Simulation summary

Calculations on Cd2 Li5 O4 (space group P2/c, No. 13) with DD-RSH-CAM with spin-orbit coupling yield a calculated bandgap energy of 2.48 eV.
Calculations on AgP2 (space group P21/c) with HSE yield an atomic volume of 19.0 A^3/atom. In the lab, it shows a volume of 18.76 Å³/atom (diffraction).
Calculations on SrAg2Sn2Te4 (space group R-3m) with r²SCAN yield a mass per unit volume of 6.23 g/cm³, an E_compound − E_competing phases of 41 meV per atom and a cohesive energy per atom of 3.14 eV per atom.
Calculations on Cl3 In1 K1 (space group R-3, No. 148) with r2SCAN+rVV10 yield a highest Γ-point phonon frequency without LO–TO splitting of 298 1/cm, a Raman shift of the strongest line from 120 to 400 cm⁻¹ of 173 1/cm, a Raman efficiency of the most intense line between 120 and 400 cm⁻¹ of 242.3 10⁻⁹ per cm and steradian, a total Raman dS/dΩ (non-LO modes, 120–400 cm⁻¹) of 641.0 10⁻⁹ per cm and steradian and a Raman peak area ratio A(strongest, 120–400 cm⁻¹)/A(total above 50 cm⁻¹) for non-LO modes of 26 %.
Calculations on Y4GeS3 (space group R-3m) with r²SCAN yield an atomic volume of 22.4 A^3/atom.
With r²SCAN, we obtain for K2HgO2 (space group I4/mmm) an atomic volume of 21.2 A^3/atom. Experimentally, K2HgO2 (I4/mmm) has a volume of 21.47 Å³/atom (diffraction).
With r²SCAN, we obtain for Al1 Ge1 Na1 (space group P4/nmm, No. 129) a plasmonic figure of merit −ε′/ε″ at 300 nm of 0.31, a reflectivity at 300 nm of 61 %, a visible light transmission (VLT) at 10 nm film thickness of 34 % and a difference in reflectivity between polarization directions at a wavelength of 300 nm of 18 points.
With r²SCAN, we obtain for Be1 O4 Pb1 Si1 (space group Cc, No. 9) an atomic volume of 12.3 A^3/atom.
With r²SCAN, we obtain for Ba1 Cd2 Pd2 (space group I4/mmm, No. 139) a r2SCAN resistivity of a square wire of width 8 nm at room temperature of 25.6 μΩ·cm.
With r²SCAN, we obtain for RbMgScF6 (space group F-43m) a formation energy of -3.85 eV per atom.
With HSE, we obtain for TeO2 (space group P62) a static dielectric constant κ of 44.7. Experiment gives TeO2 (P41212) a static permittivity of 23.4 (single crystal, 298 K).
With r²SCAN, we obtain for CuPSe (space group Cc) an E_compound − E_competing phases of 19 meV per atom.
Calculations on Cd1 Li1 (space group Pm-3m, No. 221) with GGA-PBEsol yield an Allen–Dynes logarithmic average frequency of 10.6 meV, a defect-free London length λL of 30 nm, a clean-limit coherence length of 2490 nm and a product λ⟨ω²⟩ of EPC constant and mean square phonon frequency of 177 meV².
Calculations on Hg3In2Se6 (space group P31m) with HSE yield a calculated minimum direct energy gap of 0.84 eV.
Calculations on ordered CuIn0.5Ga0.5S2 (space group I-42m, No. 121) with HSE yield a calculated minimum direct energy gap of 1.43 eV.
With r2SCAN+rVV10, we obtain for Be5 Br4 Sb2 (space group P31m, No. 157) a mass per unit volume of 3.99 g/cm³, an E_compound − E_competing phases of 203 meV per atom and a cohesive energy per atom of 3.23 eV per atom.
With HSE, we obtain for Ga2GeSiS2 (space group P21/m) a calculated bandgap energy of 1.21 eV.
Calculations on monoclinic Cu2SiS3 with r2SCAN+rVV10 yield a mass per unit volume of 4.04 g/cm³, an E_compound − E_competing phases of 3 meV per atom and a cohesive energy per atom of 4.27 eV per atom. As measured, it has a density of 3.63 g/cm³ (low-temperature).
With phonons alone in r2SCAN, at 300 K, we obtain for Al2 Zn1 Zr1 (space group P4/mmm, No. 123) an electron mean free path λ at room temperature (r2SCAN) of 23.9 nm.
With r2SCAN+rVV10, we obtain for As1 S2 Te1 Y2 (space group P-4m2, No. 115) a formation energy of -1.76 eV per atom.
Calculations on Zr4C3S (space group R-3m) with GGA-PBEsol yield an atomic volume of 14.0 A^3/atom.
With r2SCAN+rVV10, we obtain for LiCaYN2 (space group P3m1) a lowest zone-centre optical mode frequency of 136 1/cm, a maximum zone-center phonon frequency with LO-TO splitting of 623 1/cm and an average frequency of the IR-active modes of 269 1/cm.
With vdW-DF3-opt2, we obtain for Ag2 Cl1 K2 (space group P4/mmm, No. 123) an atomic volume of 27.4 A^3/atom.
With r²SCAN, we obtain for Mg1 Nb2 O9 Pb3 (space group Cmmm, No. 65) a formation energy of -2.28 eV per atom.